Simulation summary

When trigonal Y3AsTe2 (space group P-3m1, #164) ((0001) biaxial strain, ε∥ = +1.5%, ε⊥ = 0) is calculated with TM, the calculated E_gap is 0.0 eV.

We ran r2SCAN on trigonal Zn3Cd3SeTe5 (space group P3m1, #156) (uniaxial [0001] strain of +3%, laterally clamped) and found that its calculated E_gap is 0.6 eV.

When orthorhombic Pd2Ta (space group Immm, #71) (uniaxial [001] strain of -2.25%, laterally clamped) is calculated with OFR2, the calculated E_gap is 0.0 eV.

When B20 PtAl (space group P213) (+1.6% biaxial strain in the (111) plane) is calculated with PBEsol+SOC, the calculated E_gap is 0.0 eV. Experimentally, unstrained PtAl (P213) has a band gap of 0 eV (a metal, no gap).

When β-MoGe2 (under uniaxial strain of -1.2% in the [100] direction) is calculated with r2SCAN, the calculated E_gap is 0.0 eV. When unstrained MoGe2 (phase not stated) is measured, the band gap is 0 eV (metallic, no gap).

When HgTe (space group P3221) (-2% biaxial strain in the (11-20) plane) is calculated with AM05 (remark: doubtful: the gap is so narrow that the bands may be crossed or inverted), the calculated E_gap is 0.0 eV. Measurements on unstrained HgTe (phase not stated) find a band gap of 0.0 eV (zero-gap material).

We ran HSE06 on tetragonal IrRh5 (space group P4/mmm, #123) and found that its calculated E_gap is 0.0 eV.

We ran r2SCAN on BeZnSe2 (space group P-4m2) (-2% uniaxial strain along [001]) and found that its calculated E_gap is 3.1 eV.

We ran PBEsol on Pb4ZnSe2Te3 (space group R3m) (on the lattice of Pb4CdSe2Te3) and found that its calculated E_gap is 0.4 eV.

We ran WC on CsPbO6I (space group P312) (at 20 GPa) and found that its calculated E_gap is 1.2 eV.

We ran optB86b-vdW on rhombohedral GeSi3 (space group R-3, #148) (under uniaxial strain of -0.5% in the [0001] direction) and found that its calculated E_gap is 0.0 eV.

We ran HSE06 on cubic AgCu4Y (space group F-43m, #216) and found that its calculated E_gap is 0.0 eV.

We ran rVV10 on BaAs2Te4 (space group R-3m) (remark: doubtful: the gap is so narrow that the bands may be crossed or inverted) and found that its calculated E_gap is 0.1 eV.

When orthorhombic MoWO4 (space group Imm2, #44) is calculated with PBEsol+U, the calculated E_gap is 0.0 eV.

We ran HISS on trigonal TiVSiC3 (space group P3m1, #156) (at 6 gigapascals) and found that its calculated E_gap is 0.0 eV.

When LiYSSe (space group R3m) is calculated with PBEsol, the calculated E_gap is 1.6 eV.